crystal	space group	lab value	theory	average volume per atom [Å3/atom]
cubic La3InC	Pm-3m, #221	-	DFT (PBE)	29
cubic Cs2AgSbCl6	-	volume = 30.32 Å³/atom (213 K, diffraction)	r2SCAN+rVV10	30
BaIr2Sn2	I4/mmm	-	DFT (PBE)	24
Hf3VGeBi	P4/nmm	-	r2SCAN+rVV10	21
rhombohedral Na2PbCl6	R-3, #148	-	r2SCAN+rVV10	26
cubic ScZrOs2	Fm-3m, #225	-	DFT (r2SCAN)	17
BaZnO2	Pnma	BaZnO2 (P3121): volume = 16.84 Å³/atom (diffraction)	DFT (r2SCAN)	16
VNiP	Pnma	-	DFT (r2SCAN)	11
tetragonal AcPaO4	I41/a, #88	-	DFT (r2SCAN)	15
Mg2Pt	Pnma	-	DFT (r2SCAN)	18
monoclinic Tl2Cu2ThSe4	C2/m, #12	-	r2SCAN+rVV10	25
full-Heusler Pd2MnSn	-	volume = 16.25 Å³/atom (diffraction)	DFT (r2SCAN)	16
Ac3Pd2As2	R-3m	-	DFT (r2SCAN)	30
Rh3Ga4Ge3	R-3m	-	DFT (PBEsol)	16
Sr4MgRe2O12	R-3m	-	DFT (r2SCAN)	12
trigonal LiMgAlF6	P312, #149	-	DFT (r2SCAN)	10
CaAsO2I	Cmcm	-	DFT (r2SCAN)	19
orthorhombic ZrCoSn	Pnma, #62	ZrCoSn (P-62m): volume = 17.48 Å³/atom (diffraction)	DFT (r2SCAN)	19
tetragonal MgPt2Au	P4/nmm, #129	-	DFT (r2SCAN)	16
monoclinic Pb2Bi2U2O11	Pm, #6	-	DFT (r2SCAN)	15
trigonal ZnBeS2	P3m1, #156	-	r2SCAN+rVV10	17
trigonal Ni3Sb3Te	P3m1, #156	-	DFT (r2SCAN)	20
monoclinic Bi(IO3)2Br	C2, #5	-	vdW-DF3-opt2	19
rhombohedral CaY2CF4	R-3m, #166	-	DFT (r2SCAN)	14